orthorhombic Co-Ni-Sn compound CoNiSn2 (Pmm2) was studied in DFT-PBEsol, where its mean atomic volume equals 16.0 Å^3/atom. Within PET-OMat-S+D3(BJ) (machine-learned potential), triclinic In7As3PSb3 (P1) is found to have a mean atomic volume of 30.7 Å^3/atom. Within DFT-PBEsol, tetragonal Mg2HgSeTe2 (I-4m2) (+1.2% biaxial strain in the (001) plane) is found to have a mean atomic volume of 31.3 Å^3/atom. rhombohedral lithium iridium rhenium oxide Li2IrReO6 (R3) (+1% biaxial strain in the (0001) plane) was studied in SevenNet-0 (machine-learned potential), where its mean atomic volume equals 10.3 Å^3/atom. Measurements on Mn3PtN (Pm-3m) find a volume of 12.53 Å³/atom (diffraction). Within PET-OMat-S (machine-learned potential), rhombohedral manganese platinum nitride Mn3PtN (R-3m) is found to have a mean atomic volume of 12.6 Å^3/atom. monoclinic InVP2Cl2 (Pm) (+0.5% biaxial strain in the (100) plane) was studied in rev-vdW-DF2, where its mean atomic volume equals 21.0 Å^3/atom. As measured, Te (P3121) at ambient pressure has a volume of 33.94 Å³/atom (diffraction). trigonal Te (at 1.5 GPa) was studied in vdW-DF-C09, where its mean atomic volume equals 31.3 Å^3/atom. In2GaP3 (I-4m2) was studied in DFT-PBEsol, where its mean atomic volume equals 23.5 Å^3/atom. Within rigid-ion Morse (force field), orthorhombic Zr2GeSiO8 (Cmmm) is found to have a mean atomic volume of 10.8 Å^3/atom. As measured, unstrained In6WO12 (R-3) has a volume of 12.19 Å³/atom (diffraction). In6WO12 (R-3) (+0.5% uniaxial strain along [1-100]) was studied in DFT-PBEsol, where its mean atomic volume equals 12.3 Å^3/atom. tetragonal magnesium hafnium zirconium oxide Mg2HfZrO6 (I4/m) was studied in SevenNet-0 (machine-learned potential), where its mean atomic volume equals 12.7 Å^3/atom. Within rigid-ion Morse (force field), rhombohedral cobalt zirconium titanium oxide Co2ZrTiO6 (R3) is found to have a mean atomic volume of 11.3 Å^3/atom. Within DFT-PBEsol, tetragonal Ta-Nb-Ru compound Ta3Nb2Ru5 (P4/mmm) (-3% biaxial strain in the (110) plane) is found to have a mean atomic volume of 15.1 Å^3/atom. HfWO4 (Pmn21) (+1.2% biaxial strain in the (001) plane) was studied in DFT-PBE, where its mean atomic volume equals 12.3 Å^3/atom. Within PET-MAD-S 1.6+D3(BJ) (machine-learned potential), cubic Y-Pt-Bi compound YPtBi (F-43m) (+2% uniaxial strain along [111]) is found to have a mean atomic volume of 24.8 Å^3/atom. Within PBE+U, monoclinic sodium manganese fluoride Na5MnF8 (C2/m) is found to have a mean atomic volume of 15.0 Å^3/atom.